Computed values

compound & space group & case & experiment & method & remark & result \\
\hline
Ta2Ru2CN3 & Pmm2 & - & - & SCAN & doubtful: it includes the strain energy of another functional's geometry & ΔEf -0.28 eV/atom \\
NbMoSe3Te & P3m1, trigonal & - & - & r2SCAN+rVV10 & - & ρ_calc 6.740 g/cm3; nearest-neighbor distance averaged over all atoms 2.601 Å; lattice parameter a 3.437 Å; lattice constant c 13.33 Å; average distance from the Nb site to its 6 nearest neighbors 2.680 Å \\
Al3N2P & P3m1 & - & - & rev-vdW-DF2 & - & single-crystal elastic constant C33 309.4 GPa; single-crystal elastic constant C44 58.55 GPa; νH 0.275; empirical Vickers hardness estimate 9.919 GPa; polycrystalline longitudinal sound velocity 8.582 km s⁻¹; S-wave velocity of the polycrystalline material 4.780 km s⁻¹ \\
CrCo5 & P-62m, hexagonal & - & - & GGA-PBEsol & doubtful & magnetization M 0.60 μB/atom \\
Be2SnGeSb2As2 & C2 & - & - & GGA-PBEsol & - & volume 23.4 Å^3/atom \\
ordered Ta1.5Nb0.5Rh2In & Amm2, orthorhombic & -0.8% (010) biaxial strain & - & rev-vdW-DF2 & - & N(E) within ~0.2 eV of EF 0.777 states/eV per atom \\
TiGaB & P-6m2 & +0.5% biaxial strain in the (0001) plane & - & LDA & - & calculated energy gap 0.00 eV \\
cadmium sulfide & P63mc, hexagonal & P = 3 GPa & CdS (F-43m) at ambient pressure: volume = 24.81 Å³/atom (diffraction) & r²SCAN & - & volume 24.3 Å^3/atom \\